First-principles data

crystal, symmetry, case, expt., theory, remark, result
"La–Ge co-doped polar o-phase ZrO2 (Pca2_1) with La on 6.25% and Ge on 3.12% of cation sites, compensated by vacancies on 1.56% of O sites", -, "stress-free cell, one SQS of composition Zr29La2GeO63, uniform +P to -P reversal, polar ↔ spacer layers", -, r2SCAN+rVV10, this method missed its lab check; includes an atom's hop to another site; real films switch at far lower fields, "forward intrinsic coercive field (maximum-slope estimate from the switching path) 13.4 MV/cm; intrinsic coercive field from the maximum slope of the switching path, backward 6.6 MV/cm"
adsorbed CH3C on the Si-terminated (011) facet of IrSi (axes chosen so that b < a < c), -, -, -, rev-vdW-DF2, this method missed its lab check, formation energy relative to CH4(g) and H2(g) 2.14 eV
clean α-Al2O3(0001), -, "Se atom (in HSe; bonded to H, and to Al of the surface) of reacted H2Se (split into HSe (on Al) and H (on O)), θ = 0.73 nm⁻²", -, r2SCAN ΔSCF on r2SCAN+rVV10 geometries, "its lab check passed, but had no case like this; its calibration, in a metal, may not carry over; other products may be lower", "E_B(Se 3d5/2) (adsorbate-free surface E_vac = 0, calibrated to one experimental line) 59.43 eV"
HF on Al-terminated Al3Ta(110), -, -, -, RPBE//rev-vdW-DF2, the same calculation in rev-vdW-DF2 missed its lab check, "surface binding energy of the adsorbate, E_b (negative if bound) -0.17 eV"
alpha-tin(II) oxide, P4/nmm, "interstitial F (F(i)), chemical potentials referenced to the elemental phases", -, r2SCAN+rVV10 with HSE06 band edges, an unsure finite-size correction; a lower state may be missing; not checked against measurements, formation energy (E_F = E_g/2) -2.55 eV; thermodynamically stable charge state at E_F = E_VBM + E_g/2 1 e
AuLa, Cmcm, a < c < b, "a = 3.95, b = 11.2, c = 4.78 Å (on the paper's own axes)", RPBE, -, length of lattice vector a 4.051 Å; unit-cell parameter b 11.653 Å; unit-cell parameter c 4.910 Å
molybdenum (Mo), Im-3m, "solute Mn on the (110) surface, one Mn solute per 8.1 Å of ledge, unreconstructed vicinal (5 4 -1) face with ledges along [1-11] and terraces 11.5 Å across, energy zero taken as Mn embedded mid-terrace in the top layer, replacing one Mo", -, r2SCAN+rVV10 on rescaled PBEsol geometries, "not checked against measurements; a single point with large forces left, so relaxing it would change the energy; relaxed with another moment than this method's", site energy for substitution of a step-edge Mo atom -0.20 eV; relative energy of the solute on a first-layer Mo lattice site at the base of the step 0.51 eV; relative energy of the step-bound adatom configuration (additional Mo atom taken at the bulk energy per atom) -0.16 eV; relative energy of the adatom-on-terrace configuration (additional Mo atom taken at the bulk energy per atom) 0.56 eV
elemental ruthenium (Ru), P6_3/mmc, interstitial F diffusion, -, PBEsol on rescaled r2SCAN geometries, not checked against measurements; reaching this path from the most stable site may cost more, diffusion barrier along [001] without ZPE correction 0.47 eV; activation energy for migration parallel to [001] including r2SCAN zero-point energy 0.46 eV